Computed values

At the WC level, IrCoAl2 [P4/mmm] (under uniaxial strain of +2% in the [110] direction) shows a density of states within about 0.2 eV of the Fermi level of 0.314 states/eV per atom, a mean Fermi velocity of 3.963 10⁵ m/s, a spin polarisation near the Fermi level of 15.49 % and a largest spin moment on one atom of 0.288 μB.
At the SCAN level, InVP2Br2 [P-6m2] (+1% biaxial strain in the (0001) plane) shows a density of states within about 0.2 eV of the Fermi level of 0.545 states/eV per atom.
According to TPSS, IrGe [Pnma] (-0.5% (001) biaxial strain) has a density of states within about 0.2 eV of the Fermi level of 0.524 states/eV per atom, an energy relative to the unstrained cell of 0.563 meV/atom and a mean in-plane stress, positive in tension of -1.269 GPa.
According to DFT-PBE, Co3Ni2Si10 [I4/mmm] (-2.4% biaxial strain in the (110) plane, other dimensions held) has a density of states within about 0.4 eV of the Fermi level of 0.205 states/eV per atom, an energy relative to the unstrained cell of 18.74 meV/atom and a mean in-plane stress, positive in tension of -10.14 GPa.
According to rev-vdW-DF2, Ti4S3SeTe4 [P3m1] has an energy of formation of -1.06 eV/atom.
At the DFT (LDA) level, B3NP2 [Imm2] (remark: doubtful) shows a mean electron mass of 0.39 m_e.
According to PET-MAD-S 1.6 (machine-learned potential), ScInN2 [R-3m] (under uniaxial strain of -0.75% in the [0001] direction) has an energy relative to the unstrained cell of 0.718 meV/atom and a uniaxial stress, positive in tension of -2.550 GPa.
At the DFT-PBE level, Fe3CoNi2 [Pmmm] (at a pressure of 2.5 GPa) shows a volume of 11.2 Å³/atom.
At the DFT-PBE level, a sheet of VSeTe shows an ionization energy of 5.23 eV.
According to DFT-PBE, PSN (Pb2ScNbO6) [Pmm2] (in the Ca2ScNbO6 lattice) has a calculated band gap of 2.30 eV. Experiment gives unstrained Pb2ScNbO6 (alloy, Pm-3m) a band gap of 3.2 eV (optical absorption edge).
According to HSE06@PBE, SiGe2N4 [P21/m] (+3% biaxial strain in the (010) plane) has a calculated smallest direct gap of 3.639 eV.
According to rev-vdW-DF2, Hf2ZrTi3N6 [Cm] (+2% (001) biaxial strain) has a volume of 11.0 Å³/atom.
At the DFT-r2SCAN level, InGa3N4 [P63mc] (shear strain of +3.38% between the [1-100] and [0001] directions) shows an energy relative to the unstrained cell of 3.628 meV/atom and a shear stress of 2.787 GPa.
According to DFT-PBEsol, tungsten trisulphide (WS3) [P4/nmm] has an energy of formation of -0.06 eV/atom.
At the PET-OMAD-S (machine-learned potential) level, wurtzite GaP [P63mc] shows a shear modulus (Hill average) of 44.38 GPa, a Young's modulus (Hill average) of 111.7 GPa, an elastic constant C11 of 141.3 GPa, an elastic constant C12 of 53.39 GPa, an elastic constant C13 of 34.93 GPa and an elastic constant C33 of 165.2 GPa. Experimentally, GaP (F-43m) has a shear modulus of 56.5 GPa and a Young's modulus of 140 GPa.
At the DFT (LDA) level, sodium nickelate (NaNiO2) [Cmcm] (ferromagnetic (110) planes stacked antiferromagnetically) (remark: doubtful: the average over energy may be far from the value at the Fermi level itself, and can even change the other way) shows a density of states within about 0.4 eV of the Fermi level of 0.409 states/eV per atom.
At the DFT-PBE level, NbZrSi2O8 [I-4m2] (+3% (110) biaxial strain) shows a density of states within about 0.4 eV of the Fermi level of 0.260 states/eV per atom.
At the AM05 level, WCo2Si [Fm-3m] shows a density of states within about 0.2 eV of the Fermi level of 1.426 states/eV per atom, a mean Fermi velocity of 2.009 10⁵ m/s, a spin polarisation near the Fermi level of -40.43 % and a largest spin moment on one atom of 0.341 μB.
According to MACE-MPA-0 (machine-learned potential), aluminium nitride (AlN) [P63/mmc] has a volume of 8.4 Å³/atom. Experimentally, AlN (P63mc) has a volume of 10.43 Å³/atom (diffraction).
According to DFT-PBEsol, Al2AsSb [P-4m2] (-1% uniaxial strain along [110]) (remark: without LO-TO splitting) has a top optical phonon of 358 cm-1.
At the DFT-r2SCAN level, a sheet of magnesium tetrahydroaluminate (MgAl2H8) (biaxial in-plane strain ε = +0.5%) shows an energy relative to the unstrained cell of 0.010 meV/atom and a mean in-plane stress, positive in tension of 0.141 N/m.
At the PET-OMat-S (machine-learned potential) level, RbLiCuBr4 [I-4m2] shows an energy of formation of -1.07 eV/atom.
At the DFT-PBE level, BST 50/50 (BaSrTi2O6) [R3m] shows a volume of 12.9 Å³/atom.
According to DFT-PBE, epsilon-tantalum mononitride [P-62m] has a bulk modulus of 307 GPa. In experiments on it, the bulk modulus is 288 GPa (powder, synchrotron X-ray diffraction in a diamond anvil cell).
At the DFT-PBEsol level, MgZnO2 [Pmc21] (remark: doubtful) shows a hole mass (harmonic mean over directions) of 0.974 m_e.
According to GW (G0W0@PBE), cubic BaF2 [Fm-3m] (-3% biaxial strain in the (110) plane) has a calculated smallest direct gap of 9.597 eV. In the lab, unstrained BaF2 (Fm-3m) shows a smallest direct gap of 11.0 eV (far-UV reflectance).
At the DFT (LDA) level, hexagonal iron monostannide (remark: not the ground state) shows a density of states within about 0.2 eV of the Fermi level of 0.800 states/eV per atom, a spin polarisation near the Fermi level of -24.65 % and a largest spin moment on one atom of 1.965 μB. In the lab, it shows an ordered moment of 1.85 μB (hexagonal kagome (CoSn type), for Fe, 100 K).
At the PW91 level, rutile manganese(IV) oxide (biaxially strained by +2.4% in the (001) plane, cell otherwise fixed) shows a net moment of 0.00 μB/atom.
According to rigid-ion Morse (force field), Mg2TiSiO6 [R3] (under uniaxial strain of +1% in the [0001] direction) (remark: without LO-TO splitting) has a top optical phonon of 850 cm-1.
At the CHGNet 0.3.0 (machine-learned potential) level, PtNiSi2 [Pmn21] shows a volume of 13.9 Å³/atom.
At the DFT-PBEsol level, tin(IV) nitride (Sn3N4) [I-43d] shows a mean electron mass of 0.09 m_e.
At the PET-MAD-S 1.6 (machine-learned potential) level, 2H-carborundum [P63mc] (initial structure: wurtzite) shows an energy relative to the R3m structure of 8.51 meV/atom.